First-principles data

Ba3SiBr2 [Immm] | PET-MAD-S 1.6 (machine-learned potential) | volume 39.4 Å^3/atom
ordered In0.875Ga0.125P0.625Sb0.375 [R3m] | MACE-MPA-0+D3(BJ) (machine-learned potential) | volume 28.2 Å^3/atom
AuRuNiSi3 (gold ruthenium nickel silicide) [Pm] | DFT-PBEsol | volume 13.5 Å^3/atom
NiFe [Pm-3m] | DFT (LDA) | volume 10.6 Å^3/atom; vs experiment: NiFe (P4/mmm): volume = 11.49 Å³/atom (diffraction)
MgAuP (magnesium gold phosphide) [P63/mmc], at 8 GPa | DFT-PBEsol | volume 16.4 Å^3/atom
intermetallic W2IrRh3Al2 [Cmmm] | PET-OMAD-S (machine-learned potential) | volume 13.9 Å^3/atom
Zr2Al2C3 (zirconium aluminum carbide) [C2/m] | DFT-PBEsol | volume 12.8 Å^3/atom
Tl3GaAlSb5 (thallium gallium aluminum antimonide) [Imm2] | PET-MAD-S 1.6 (machine-learned potential) | volume 34.0 Å^3/atom
In2AlAs3 [I4/mmm] | DFT (LDA) | volume 20.8 Å^3/atom
InRhCo2C (indium rhodium cobalt carbide) [P4/mmm] | rSCAN (remark: doubtful: a missing or small moment may come from starting with too little spin, or none) | volume 11.9 Å^3/atom
Co2AlSi2 [P-3m1], -1% biaxial strain in the (0001) plane | DFT-PBEsol | volume 11.9 Å^3/atom
intermetallic Ti2CoAl3 [P63/mmc] | DFT-PBEsol | volume 14.5 Å^3/atom
Ba3In2Bi4 [C2/m] | PET-OMAD-S (machine-learned potential) | volume 37.3 Å^3/atom
ZnMg2S2Se [Cmc21] | DFT-PBEsol | volume 22.5 Å^3/atom
MgVF6 (magnesium vanadium fluoride) [C2/m], under biaxial strain of -2% in the (100) plane | MACE-MPA-0+D3(BJ) (machine-learned potential) | volume 13.9 Å^3/atom
CuBS2 [I-42d], under biaxial strain of +0.8% in the (100) plane | DFT (r2SCAN) | volume 14.2 Å^3/atom